| compound | space group | system | experiment | functional | remark | result |
|---|---|---|---|---|---|---|
| Ruddlesden-Popper Ti3Ca4O10 | - | - | - | DFT-r2SCAN | - | incompressibility 165 GPa |
| antiferrodistortive TiSrO3 | - | - | TiSrO3 (Pm-3m): Young's modulus 285 GPa; TiSrO3 (perovskite, Pm-3m): shear modulus 117 GPa (isotropic aggregate) | DFT-r2SCAN | - | shear modulus μ 113 GPa; Young's modulus 282 GPa |
| Cd11GaC12N24 | C2/m | - | - | B3LYP | - | density ρ 4.53 g/cm3; energy relative to competing phases 138 meV atom⁻¹ |
| Nb2Cu3O8 | P-1 | neutral O-site vacancy (V_O) | - | DFT-PBEsol | - | total magnetic moment change ΔM upon vacancy formation 0.05 Bohr magnetons |
| TaY3O7 | C222_1 | - | - | r2SCAN+rVV10 | - | incompressibility 150 GPa |
| Y3Si4 | Immm | no spin | - | DFT-r2SCAN | - | density ρ 4.39 g/cm3; cohesive energy of the solid 5.23 eV/atom; N(EF) 0.302 per eV per atom |
| ErKTe2 | R-3m | - | - | DFT-HSE06 | 4f levels left out | theoretical bandgap energy 2.0 eV |
| orthorhombic AlYO3 | - | - | - | derived from HSE06, and from the study of self-trapping (r2SCAN, with the carrier's self-interaction removed), with any spin-orbit correction | - | theoretical conduction band minimum relative to the small hole polaron level, with any spin-orbit correction to Eg 5.80 eV |
| Rb2MgO2 | Ibam | - | - | DFT-HSE06 | - | theoretical smallest valence-to-conduction band separation at the same k-point 4.52 eV; theoretical E_gap with SO coupling 4.11 eV |
| MnFe2Si | Fm-3m | - | - | DFT-r2SCAN | - | surface energy of the most stable facet and termination 2.13 J/m^2; work function of the most stable termination of the lowest-energy surface 4.48 eV |
| (110)-oriented Ga3Fe5Ge2 surface | C2/m | - | - | DFT-r2SCAN | - | vacuum work function 4.4 eV |
| Pb3Fe13 | Pm-3m | - | - | DFT-r2SCAN | - | max. atomic moment 3.01 Bohr magnetons; spontaneous magnetization 1.82 T; magnitude of the spin polarization at the Fermi level 40 %; energy by which FM order is favored over the best competing order 91 meV per magnetic atom |
| TiSrN2 | P4/nmm | - | - | DFT-r2SCAN | - | density ρ 4.68 g/cm3; energy relative to competing phases -134 meV atom⁻¹; cohesive energy of the solid 5.62 eV/atom |
| CaCrO4·H2O | Pbca | - | - | DFT-HSE06 | - | theoretical bandgap energy 4.3 eV |
| ordered Cd0.5Zn0.5Se | P-4m2 | - | - | r2SCAN+rVV10 | - | density ρ 5.52 g/cm3; energy relative to competing phases 14 meV atom⁻¹; cohesive energy of the solid 2.87 eV/atom |
| perovskite InLaO3 | - | B in an interstitial position (B_i) | - | DFT-r2SCAN | - | net spin moment change of the simulation cell after inserting one boron atom 0.00 Bohr magnetons |